DFT results

Within r2SCAN, 2H-AlN (at 3 GPa) (remark: without LO-TO splitting) is found to have a highest Γ-point phonon frequency of 750 cm⁻¹. Experiment gives AlN (F-43m) a highest zone-centre phonon of 646 cm⁻¹ (film, infrared spectroscopic ellipsometry).
Within GFN1-xTB (tight binding), GaAlP2 (P3m1) (P3m1 order with 25% unlike pairs) is found to have an E − E(P3m1 order, 38% unlike pairs) of 8.602 meV/atom.
ordered Sn₀.₁₂₅Ge₀.₁₂₅Si₀.₇₅ (R3m) (at 3 GPa) was studied in LDA, where its min. optical phonon freq. at Γ (imag. as negative) equals 71.68 cm⁻¹.
Ta₂TiN₃ (P-6m2) (at 4 GPa) was studied in LDA (remark: doubtful: the average over energy may be far from the value at the Fermi level itself, and can even change the other way), where its D(E) averaged from about 0.2 eV below to about 0.2 eV above E_F equals 0.409 states/eV per atom.
ordered Si₀.₅Ge₀.₃₇₅Sn₀.₁₂₅ (P3m1) was studied in PBEsol, where its D(E) averaged from about 0.2 eV below to about 0.2 eV above E_F equals 0.085 states/eV per atom.
AgInPBr (P2/m) was studied in PBEsol, where its D(E) averaged from about 0.4 eV below to about 0.4 eV above E_F equals 0.282 states/eV per atom.
FeCo3 (P4/mmm) (+1% biaxial strain in the (001) plane) was studied in rev-vdW-DF2, where its D(E) averaged from about 0.2 eV below to about 0.2 eV above E_F equals 1.115 states/eV per atom, its Fermi-surface average of v_F equals 3.145 10⁵ m/s, its spin polarization near the Fermi level equals -57.87 % and its largest atomic spin magnetic moment equals 2.405 μ_B.
Ti₃Mo (Fm-3m) was studied in r2SCAN (remark: doubtful), where its magnetic moment equals 0.7 μB per atom.